Calculated properties

DFT-LDA run on orthorhombic CoNiGe2(010) (Pmc2_1), 6.0 Å thick film finished: work function = 4.45 eV
DFT-LDA run on Ti2MoAl (Fm-3m), (110) surface, 8.9 Å film finished: work function = 4.65 eV
rVV10 run on rutile-type iridium oxide(001), 8.0 Å thick film finished: work function = 5.23 eV
rev-vdW-DF2 run on ZnSnSb2 (I-42d), (110) surface, 6.7 Å film finished: work function = 4.70 eV
GGA-PBE run on orthorhombic W3Ge2Si4(010) (Fmm2), 13.9 Å thick film finished: work function = 4.33 eV
GGA-PBEsol run on orthorhombic W2MoSi6(001) (C222), 19.8 Å thick film finished: work function = 4.28 eV
r²SCAN+D3(BJ) run on hexagonal tungsten disilicide(0001), 11.1 Å thick film finished: work function = 4.20 eV; vs experiment: WSi2 (I4/mmm): work function 4.62 eV
GGA-PBE run on rutile-type tungsten dioxide(001), 5.4 Å thick film finished: work function = 3.85 eV; vs experiment: WO2 (P21/c): work function 4.95 eV
GGA-PBEsol run on monoclinic SrCa5(100) (C2/m), 9.7 Å thick film finished: work function = 1.56 eV
GGA-PBE run on cubic MnPtSb(110) (F-43m), 4.4 Å thick film finished: work function = 4.40 eV
GGA-PBE run on HfTaN2 (P-6m2), (11-20) surface, 7.6 Å film finished: work function = 4.10 eV
GGA-PBE run on tetragonal Sr2SnBiP2(110) (P4mm), 9.4 Å thick film finished: work function = 3.64 eV
revPBE run on ZrTiGe2 (R-3m), (11-20) surface, 7.6 Å film finished: work function = 4.02 eV
r2SCAN meta-GGA run on orthorhombic Au2AgSn(010) (Cmcm), 10.2 Å thick film finished: work function = 4.58 eV
GGA-PBEsol run on tetragonal ordered Ta0.5Nb0.5Se4(100) (P422), 11.8 Å thick film finished: work function = 5.27 eV
GGA-PBE run on trigonal PtAu2Cu9(0001) (P-3m1), 6.4 Å thick film finished: work function = 4.83 eV
r2SCAN meta-GGA run on fcc silver(111), 7.2 Å thick film finished: work function = 4.56 eV; vs experiment: work function 4.62 eV (fcc, (111) face, 295 K, UPS secondary electron cut-off)
r²SCAN+SOC run on Ca2CuO2Br2, Se substitutional on Br (Se_Br) in a sheet, site fraction 1/8 (remark: doubtful) finished: work function = 5.74 eV
r2SCAN meta-GGA run on orthorhombic MoSeTe (Pmn2_1), 2D sheet, number of layers: 2 (remark: doubtful) finished: work function = 4.41 eV
GGA-PBEsol run on PtNiGa2 (P4/mmm), (110) surface, 8.5 Å film finished: work function = 4.83 eV
rSCAN run on dhcp aluminum(0001) (P6_3/mmc), 6.9 Å thick film finished: work function = 3.97 eV; vs experiment: Al (Fm-3m): work function 4.2 eV (approximate)
GGA-PBE run on orthorhombic TaTiO4(010) (Cmmm), 10.2 Å thick film finished: work function = 4.21 eV
DFT-LDA run on orthorhombic TiNiSi2(100) (Pmn2_1), 5.7 Å thick film finished: work function = 4.60 eV
GGA-PBE run on orthorhombic ordered Ta0.5Nb0.5Sb(100) (Imm2), 7.4 Å thick film finished: work function = 4.44 eV
GGA-PBE run on monoclinic FeCoSi4(100) (C2/m), 12.3 Å thick film (remark: doubtful) finished: work function = 4.91 eV
GGA-PBE run on rock-salt TaC (Fm-3m), (110) surface, 9.5 Å film finished: work function = 3.97 eV; vs experiment: TaC (Fm-3m): work function 3.8 eV
GGA-PBE run on hexagonal HgSbTe2(11-20) (P-6m2), 10.3 Å thick film finished: work function = 4.40 eV
r²SCAN+rVV10 run on tetragonal LiFeP(100) (P4/nmm), 7.3 Å thick film (remark: doubtful) finished: work function = 4.37 eV
r2SCAN meta-GGA run on orthorhombic RhIrO4(100) (Cmmm), 12.8 Å thick film finished: work function = 6.57 eV
DFT-LDA run on Sn2SiC (R3m), (11-20) surface, 7.7 Å film finished: work function = 4.54 eV
DFT-LDA run on orthorhombic PdWO4 (Cmmm), 2D sheet, number of layers: 2 (remark: doubtful) finished: work function = 6.81 eV
GGA-PBEsol run on BC15, 2D sheet, well-separated dopants finished: work function = 5.22 eV